First-principles data

BiCu₃O₄ [P6₃/mmc] / HSE06+D3(BJ) / largest local magnetic moment (spin contribution) 0.499 Bohr magnetons
Ni₈Ir [I4/mmm] / SevenNet-l3i5 (machine-learned potential) / single-crystal elastic constant C44 122.4 GPa / ν_VRH 0.337 / polycrystalline longitudinal elastic wave velocity v_l 5.715 km/s / S-wave velocity of the polycrystalline material 2.836 km/s / elastic Debye temperature θ_D 423.1 K
AlFe₂B₂ [Cmmm], sheared by +3.6% between the [100] and [001] axes / PBEsol / theoretical electronic band gap 0.00 eV [experiment: unstrained AlFe2B2 (Cmmm): band gap 0 eV (metallic, no gap)]
Mo₂VPb₂Se₁₀ [P-3m1], cell parameters taken from Sn₂VMo₂Se₁₀ / r2SCAN+rVV10 / theoretical electronic band gap 0.00 eV
HfFe2In [P4/mmm] / MS0 (remark: doubtful) / V/N 16.0 Å3/atom
AlCuZr [P-62m] / HSE06 / DOS within ~0.2 eV of E_F 0.269 states/eV per atom / Hill shear modulus 76.67 GPa / polycrystalline Young's modulus (Hill) 191.6 GPa / single-crystal elastic constant C11 216.5 GPa / single-crystal elastic constant C12 74.99 GPa / single-crystal elastic constant C13 95.15 GPa
CoIrRu₄Si₂ [P-4m2] / SevenNet-l3i5 (machine-learned potential) (remark: doubtful: it relaxed to a cell whose proportions differ from the given one's by over 8%; without LO-TO splitting) / highest Γ-point phonon frequency 305 1/cm
La4Ti3O12 [R-3], +3.6% shear strain between [11-20] and [1-100] / r²SCAN / average nearest-neighbour interatomic distance 2.019 angstrom / minimum first-shell distance around La 2.408 angstrom / maximum first-shell La–neighbour separation r_max 2.850 angstrom